First-principles data

compound & space group & case & theory & remark & result & measured \\
\hline
Sr2Ag3In & Cm & - & r²SCAN & - & electronic density of states near the Fermi level (within about 0.2 eV) 0.572 states/eV per atom & - \\
Ag2O3 & Fdd2 & +3% uniaxial strain along [001], other dimensions held & SevenNet-l3i5+D3(BJ) (machine-learned potential) & - & strain energy 2.800 meV/atom; tension-positive uniaxial stress 2.233 GPa & - \\
Ga3P2As & P3m1, no. 156 & (0001)-plane biaxial strain: +3% & r²SCAN & - & unit-cell parameter a 4.021 angstrom; cell parameter along the c axis 9.450 angstrom; mass density 4.342 g cm⁻³; average nearest-neighbor distance ⟨d_NN⟩ 2.390 angstrom; shortest As nearest-neighbour distance 2.452 angstrom; maximum first-shell As–neighbour separation r_max 2.460 angstrom & - \\
Ba3AlO5 & I4/mcm, no. 140 & - & HISS & - & calculated band gap 0.00 eV & - \\
Cd2HgZnSe4 & R3m & - & Stillinger-Weber (force field) & - & bulk elastic modulus 56 GPa & - \\
Rb2NaP & P63/mmc, no. 194 & (0001)-plane biaxial strain: -1.5% & r²SCAN & - & average volume per atom 33.4 Å3/atom & - \\
TiNiCuAl & F-43m, no. 216 & +1% equibiaxial strain in (001), other strain components zero & HSE12s & - & electronic density of states near the Fermi level (within about 0.2 eV) 0.353 states/eV per atom; average Fermi velocity 4.486 10⁵ m/s; strain energy 2.689 meV/atom; avg. in-plane stress (+ = tension) 3.255 GPa & - \\
zinc monoxide & - & (10-10)-plane biaxial strain: -0.75% & PET-MAD-S 1.6 (machine-learned potential) & - & strain energy 0.695 meV/atom; avg. in-plane stress (+ = tension) -1.303 GPa & - \\
Sc3ZrSn2 & P-4m2, no. 115 & - & r²SCAN & - & product of resistivity and electron mean free path along the c direction 35.85 10⁻¹⁶ Ω m² & - \\
SnSiGe2 & P3m1, no. 156 & - & r2SCAN0 & doubtful & calculated band gap 0.81 eV & - \\
Hf4SiGe3 & Pm, no. 6 & - & SCAN & - & electronic density of states near the Fermi level (within about 0.4 eV) 0.266 states/eV per atom & - \\
MgY2Al & Fm-3m, no. 225 & - & r²SCAN & - & electronic density of states near the Fermi level (within about 0.2 eV) 0.542 states/eV per atom; average Fermi velocity 3.918 10⁵ m/s; modulus of rigidity (Hill average) 39.12 GPa; isotropic Young's modulus in the Voigt–Reuss–Hill (VRH) scheme 95.58 GPa; elastic stiffness coefficient c11 82.52 GPa; elastic stiffness coefficient c12 44.56 GPa & - \\
In2Ga4As3NSb2 & P1 & - & optB86b-vdW & doubtful: it includes the strain energy of another functional's geometry & excess enthalpy over a mechanical mixture of Cm InGa2As2Sb and Cm InGa2N2Sb 12.16 meV/atom & - \\
SrPb5S6 & C2/m & - & r2SCAN+SOC & - & heat of formation -0.88 eV atom⁻¹ & - \\
Zr3Sc3Ru2Pt4 & I4/mmm & - & AM05 & - & heat of formation -0.91 eV atom⁻¹ & - \\
Sc2In2Y3N7 & R3m, no. 160 & - & GGA-PBEsol & - & elastic stiffness coefficient c13 96.18 GPa; elastic stiffness coefficient c33 340.9 GPa; elastic stiffness coefficient c44 91.83 GPa; ν_H 0.255; speed of sound (longitudinal, polycrystalline) 7.179 km/s; aggregate shear-wave velocity V_S 4.116 km/s & - \\
CsRbLi2Te2 & P4mm, no. 99 & - & r²SCAN & - & heat of formation -1.26 eV atom⁻¹ & - \\
CuZn2Al & Pmmn, no. 59 & - & r2SCAN+rVV10 & - & average volume per atom 13.4 Å3/atom & - \\
Pt5S3Se5Te2 & P3m1, no. 156 & at 8 gigapascals & r2SCAN+D3(BJ) & - & volumetric strain -12.81 % & - \\
RaMgBiH & P3m1, no. 156 & - & HSE & - & calculated lowest direct band-gap energy E_dir 2.139 eV; directionally averaged hole effective mass (harmonic mean) 0.306 m_0 & - \\
RhIr4Al5 & P4/mmm, no. 123 & - & vdW-DF3-opt2 & - & electronic density of states near the Fermi level (within about 0.2 eV) 0.227 states/eV per atom & - \\
B4P2AsSb & Pmm2, no. 25 & at 10 gigapascals & GGA-PBEsol & - & average volume per atom 12.7 Å3/atom & - \\
RuSi & Immm & - & HSE & - & calculated band gap 0.00 eV & RuSi (P213): band gap 0.31 eV (activated resistivity) \\
CaMg7Se8 & F-43m, no. 216 & - & GGA-PBEsol & - & orientationally averaged electronic relative permittivity ε_r,∞ 4.678; Tr(κ_L)/3 at room temperature 5.035 W/mK; average lattice thermal conductivity of the isotopically pure crystal at room temperature 5.205 W/mK; mean long-wavelength refractive index 2.163; refractive index difference n_e − n_o 0.000 & - \\